crystal  space group  case  functional  remark  result  experimental value
Cu<sub>6</sub>InSn  P-6m2  -  PBEsol  -  elastic stiffness c33 227.7 GPa; elastic stiffness c44 55.93 GPa; Poisson's ratio (Voigt–Reuss–Hill average) 0.345; longitudinal sound velocity v<sub>l</sub> (polycrystalline) 4.504 km s⁻¹; polycrystalline shear wave velocity 2.191 km s⁻¹; Debye temperature (elastic) 306.1 K  -
CsNa<sub>2</sub>As  Fm-3m  -  SOGGA  -  theoretical band gap 0.59 eV  -
HfTiTa<sub>2</sub>Ge<sub>2</sub>  I4mm  -  optB88-vdW  -  electronic DOS in a window of about ±0.4 eV centered on the Fermi energy 0.570 states/eV per atom  -
cubic perovskite KZnF<sub>3</sub>  -  ε<sub>biax</sub> = +3% in the (001) plane  r2SCAN  -  strain energy 9.996 meV per atom; ⟨σ<sub>∥</sub>⟩ (tension positive) 4.134 GPa  -
Li<sub>4</sub>CdN<sub>2</sub>  R-3m  -  DD-r²SCANH  -  theoretical band gap 1.86 eV  -
Na<sub>2</sub>MgHgF<sub>6</sub>  R3  under uniaxial strain of +1% in the [1-100] direction, other dimensions fixed  r2SCAN  without LO-TO splitting  highest phonon wavenumber at q = 0 (without LO–TO splitting) 455 cm^-1  -
ZrTi2Al2  P4/mbm  -  r²SCAN+SOC  -  E<sub>form</sub> -0.36 eV per atom  -
PdAu<sub>2</sub>Sn<sub>4</sub>  R-3m  -  HSE06  without LO-TO splitting  highest phonon wavenumber at q = 0 (without LO–TO splitting) 174 cm^-1  -
RbKNb<sub>2</sub>O<sub>6</sub>  R3m  -  PBEsol  -  bulk modulus K 117 GPa  -
B19 MoRh  Pmma  under uniaxial strain of +2.4% in the [010] direction, other dimensions fixed  HSE06  doubtful  strain energy 14.22 meV per atom  -
CaSb<sub>2</sub>O<sub>6</sub>  C2/m  -  PET-MAD-S 1.6 (machine-learned potential)  -  atomic volume 14.0 Å³ per atom  CaSb2O6 (P-31m): volume 13.27 Å³/atom (294 K, diffraction)
ordered PbS<sub>0.75</sub>Te<sub>0.25</sub>  R3m  -  vdW-DF2  -  atomic volume 38.3 Å³ per atom  -
MgCd<sub>2</sub>ZnS<sub>2</sub>O<sub>2</sub>  Pm  -  rMS-RPBEl  doubtful: it includes the strain energy of another functional's geometry  mixing energy relative to MgCd<sub>2</sub>ZnO<sub>4</sub> and MgCd<sub>2</sub>ZnS<sub>4</sub> in the Pm structure 6.080 meV per atom  -
ZrCu<sub>2</sub>In  Fm-3m  -  rMS-RPBEl  -  E<sub>form</sub> -0.29 eV per atom  -
Sr<sub>2</sub>AuAs  Fm-3m  -  PET-OMAD-S (machine-learned potential)  -  atomic volume 26.5 Å³ per atom  -
CsNaZnO<sub>2</sub>  C2/c  -  PBEsol  -  theoretical band gap 2.23 eV  -